First-principles data

## ordered Cd₀.₅Zn₀.₅Te (P4̄m2), -1.6% axial strain in the [001] direction
Stillinger-Weber (force field) results
V/N: 30.9 Å^3/atom

## Ge2 Ni3 Pd1 Si2 (Pm), (010) plane strained biaxially by -0.75%
AM05 results
density of electronic states g(E) within roughly 0.2 eV on either side of the Fermi level: 0.294 states/eV per atom

## Nb3 Zr1 (Cmmm)
LAK results
theoretical band gap: 0.00 eV
measured: Zr0.25Nb0.75 (alloy): band gap 0 eV (metallic, no gap)

## ordered Hf₀.₅Ti₀.₅S₃, 2D sheet, biaxial strain ε∥ = -2%
PBEsol results
remark: doubtful: the gap is so narrow that the bands may be inverted
me*: 0.44 m0

## Au1 In1 Pd1 Sn1 (F4̄3m)
PET-OMat-S (machine-learned potential) results
remark: without LO-TO splitting
top zone-centre optical mode: 121 cm⁻¹

## Ga4AlAs5 (R3m), on the lattice of Ga4AlP5
PBE results
theoretical band gap: 1.24 eV
measured: Al0.2Ga0.8As (alloy, F-43m): band gap 1.7 eV (film, host layers of quantum well solar cell)

## MgCdGe2O4 (Pm), on the lattice of MgCdSn2O4
r2SCAN results
⟨dNN⟩: 2.004 Å
avg. NN distance at the Ge site (4 neighbors): 2.032 Å

## Hf1 N3 Ru1 Zr1 (P3̄m1)
MACE-MPA-0 (machine-learned potential) results
V/N: 11.4 Å^3/atom

## ordered Ta₀.₅Nb₀.₅C (P4/mmm), -0.75% axial strain in the [110] direction
WC results
V/N: 11.0 Å^3/atom

## La2NiLiSb4 (P-4m2)
PBE results
enthalpy of formation: -0.83 eV per atom

## 2H-WSe₂ (P6₃/mmc), P = 6 GPa
LDA results
lowest zone-center optical phonon frequency (negative if imaginary): 39.62 cm⁻¹

## fcc Ag
PET-OMat-S (machine-learned potential) results
V/N: 17.9 Å^3/atom
measured: volume 17.05 Å³/atom (293 K, diffraction)